Simulation summary

r²SCAN run on cubic NpGa2 [#227] finished: density of states N(E) averaged over approximately E_F ± 0.2 eV = 0.872 states/eV per atom, DOS spin polarization near E_F = 43.48 %, maximum local spin moment = 3.900 μB; vs observed: NpGa2 (P6/mmm): ordered moment 2.39 μB (for Np, Mössbauer spectroscopy and magnetization)
r2SCAN+SOC run on TaCu6Al5 [Cmmm], +2.4% biaxial strain in the (001) plane finished: atomic volume = 13.5 Å3/atom
r²SCAN run on tetragonal Hf6Ga2C [#123], on the lattice of Ti6Ga2C finished: bulk modulus = 262 GPa
PET-OMAD-S (machine-learned potential) run on In3AsSb2 [P-3m1], +0.8% uniaxial strain along [0001] finished: atomic volume = 25.8 Å3/atom
r²SCAN run on orthorhombic Fe3GaN [#63], +1% biaxial strain in the (001) plane finished: lattice parameter a = 2.842 Å, unit-cell edge length b = 10.14 Å, lattice constant c = 7.641 Å, density = 7.581 g/cm3, mean NN distance = 2.047 Å, smallest first-neighbour distance of gallium = 2.480 Å
rev-vdW-DF2 run on trigonal HfSn2SSe5 [#156] finished: E_f = -0.73 eV atom⁻¹
PBEsol run on orthorhombic TaTiCo6 [#25], +1% biaxial strain in the (001) plane finished: atomic volume = 11.6 Å3/atom
HSE06 run on orthorhombic PtO2F [#20] (remark: doubtful: it relaxed to a cell whose proportions differ from the given one's by over 8%; without LO-TO splitting) finished: maximum zone-center phonon frequency (no LO-TO splitting) = 1130 cm^-1
PBEsol run on tetragonal CuCo2Ni [#119] finished: frequency of the lowest Γ-point optical mode (negative values denote imaginary frequencies) = 191.7 cm^-1
HSE06 run on trigonal ScTlTe2O8 [#164] finished: computed minimum direct energy gap = 4.506 eV
SCAN0 run on tetragonal Li2ZnSiTe4 [#82] finished: computed E_g = 3.30 eV
HSE06+D3(BJ) run on monoclinic C18H8N4O2 [#12], -2% uniaxial strain along [100] finished: computed E_g = 2.75 eV